DFT results

Crystal; Symmetry; Case; Functional; Result
Sr2LuRuO6; P21/c; -; DFT-r2SCAN; formation energy -2.75 eV/atom
Li2AgAsSe4; I-4; -; DFT-r2SCAN; "density 4.28 g/cm³; energy above competing phases 31 meV/atom; cohesive energy 2.96 eV/atom"
RbLiSiP2; P4222; -; r2SCAN+rVV10; magnetic moment 0.00 μB/atom
CsCuNpTe3; Cmcm; -; DFT-HSE06; theoretical band gap 1.36 eV
ScOsBe2B2; Cmmm; -; DFT-r2SCAN; volume 10.4 Å³/atom
SrLu2O4; Fd-3m; -; DFT-HSE06; "theoretical least direct gap 5.17 eV; density 7.47 g/cm³; energy above competing phases 14 meV/atom"
NaSnP; P63mc; -; DFT-r2SCAN; "density 3.74 g/cm³; energy above competing phases -45 meV/atom; cohesive energy 2.97 eV/atom"
PbBiFeS4; P-1; -; DFT-r2SCAN; volume 25.6 Å³/atom
Eu2Si2O7; C2/m; -; the Hubbard-I limit (on PBEsol, with multiplets scaled to measurement); "charge-transfer energy from the filled bands to the 4f shell 3.44 eV; valence of the lanthanide in the Hubbard-I limit 3"
Li3Ni2CuSi2; P-4m2; -; DFT-r2SCAN; formation energy -0.33 eV/atom
Li2ZnO2; Fdd2; -; r2SCANh; volume 9.7 Å³/atom
KSrMn3As3; P4/nmm; -; DFT-r2SCAN; magnetic moment 0.00 μB/atom
RhAsS; P213; -; DFT-r2SCAN; "shear modulus 102 GPa; Young's modulus 252 GPa"
MgScO2Cl; P2/m; -; r2SCAN+U; volume 13.7 Å³/atom
LiMoO2; P-1; NSP calculation; r2SCAN+U; formation energy -1.93 eV/atom
Li2RhGa; Fm-3m; -; DFT-r2SCAN; "density 6.20 g/cm³; energy above competing phases 212 meV/atom; cohesive energy 3.14 eV/atom; states at Fermi level 0.34 per eV per atom"